DFT results

* monoclinic LaRb3Br6 [No. 12], fixed Rb3LaCl6 cell: HSE06 theoretical Eg (direct) 5.751 eV
* 3R-indium(II) selenide: HSE06+D3 cell length a 4.026 Å, c 25.71 Å, crystal density 5.352 g/cm3, ⟨dNN⟩ 2.639 Å, distance from indium to the closest atom in its first coordination shell 2.639 Å, maximum first-shell In–neighbour separation r_max 2.788 Å; vs expt.: a = 4 Å (rhombohedral, X-ray diffraction), density = 5.53 g/cm³ (rhombohedral)
* tetragonal SnCdBeSiP4 [No. 82]: r2SCAN atomic volume 20.7 Å3/atom
* monoclinic WMgSe4 [No. 15]: r2SCAN+rVV10 (remark: doubtful: the gap is so narrow that the bands may be inverted) electron effective mass m* 0.76 m_0
* tetragonal CaSrO2 [No. 123]: LDA theoretical Eg (direct) 3.240 eV
* B19 PdTi: PET-OMat-S (machine-learned potential) lowest optical phonon frequency at Γ (imaginary shown as negative) 87.60 cm-1
* tetragonal AuKSi2 [No. 123]: HSE06 ΔHf 0.40 eV per atom
* rhombohedral CaSrRbO6I [No. 146]: r2SCAN maximum phonon frequency at Γ (simulation cell) 723.9 cm-1, enthalpy of mixing ΔH_mix from the R-3 end members RbSr2O6I and RbCa2O6I 10.88 meV atom⁻¹
* triclinic TaAg2AsO6 [No. 2]: r2SCAN ΔHf -1.60 eV per atom
* monoclinic InAl2Y3N6 [No. 12]: PET-MAD-S 1.6 (machine-learned potential) atomic volume 12.5 Å3/atom
* TaN [Pm-3m]: MACE-MPA-0 (machine-learned potential) atomic volume 12.7 Å3/atom; vs expt.: TaN (P6/mmm): volume = 11.31 Å³/atom (diffraction)
* trigonal Zn5MgS4Se2 [No. 156]: PBEsol+D3(BJ) electron effective mass m* 0.17 m_0
* Ba2CaNbO6 [C2/m]: HSE06 theoretical energy gap 0.00 eV
* rhombohedral Cu3Rb2KAsP [No. 160]: PET-MAD-S 1.6 (machine-learned potential) ΔHf -0.37 eV per atom
* orthorhombic AlAgNiCo [No. 25]: PBEsol+DMFT largest persistent d-electron local moment in the paramagnet 0.651 Bohr magnetons, largest instantaneous d-electron local moment 1.530 Bohr magnetons, m*/m_band 2.104
* AgZrSe2 [P-3m1]: HSE06 ΔHf -0.99 eV per atom